Computed values

Within GGA-PBEsol, BaCu2Se2 (I4/mmm, tetragonal) (-0.5% equibiaxial strain in (001)) (remark: doubtful) is found to have a hole conductivity effective mass (directional harmonic mean) of 0.236 m0.

sellaite (MgF2) was studied in GGA-PBEsol, where its hole conductivity effective mass (directional harmonic mean) equals 2.949 m0.

Experimentally, unstrained CdS (phase not stated) has a hole mass of 0.8 m_e (weighted average). Within GLLB-SC, zinc-blende CdS (F-43m) (+2.4% biaxial strain in the (001) plane) is found to have a hole conductivity effective mass (directional harmonic mean) of 0.411 m0.

When ZnS (P63mc) is measured, the hole mass is 1.4 m_e (along c, top), the shear modulus is 33.3 GPa (single crystal), the Young's modulus is 87.3 GPa (single crystal), the C11 is 122 GPa (single crystal, ultrasonic) and the C12 is 66.3 GPa. Within GGA-PBEsol, wurtzite ZnS (P63mc) is found to have a hole conductivity effective mass (directional harmonic mean) of 0.426 m0, a Voigt–Reuss–Hill shear modulus of 33.88 GPa, an E_VRH of 88.96 GPa, an elastic modulus C11 of 126.9 GPa and an elastic modulus C12 of 60.68 GPa.

Within TPSS, AlBN2 (P-4m2, tetragonal) (remark: doubtful) is found to have a hole conductivity effective mass (directional harmonic mean) of 0.901 m0.

BeZnS2 (P-4m2) (+0.5% uniaxial strain along [100]) was studied in PW91, where its hole conductivity effective mass (directional harmonic mean) equals 0.447 m0.

CaSnN2 (R-3m) was studied in GGA-PBEsol (remark: doubtful: the gap is so narrow that the bands may be inverted), where its hole conductivity effective mass (directional harmonic mean) equals 0.784 m0.

Within WC, zinc-blende BeS (F-43m, cubic) (under 6 GPa pressure) is found to have a hole conductivity effective mass (directional harmonic mean) of 0.442 m0.

As measured, unstrained SiC (3C, F-43m) has a hole mass of 0.45 m_e. 3C-SiC (F-43m) (-1.2% biaxial strain in the (001) plane) was studied in PBEsol+D3(BJ) (remark: doubtful), where its hole conductivity effective mass (directional harmonic mean) equals 0.505 m0.

Within rSCAN, NaBiSe2 (R-3m, rhombohedral) (remark: doubtful) is found to have a hole conductivity effective mass (directional harmonic mean) of 0.698 m0.

Within GGA-PBE, KMgP (P4/nmm) (remark: doubtful) is found to have a hole conductivity effective mass (directional harmonic mean) of 0.769 m0.

Within GGA-PBEsol, Sr2ZnN2 (I4/mmm, tetragonal) (remark: doubtful) is found to have a hole conductivity effective mass (directional harmonic mean) of 0.741 m0.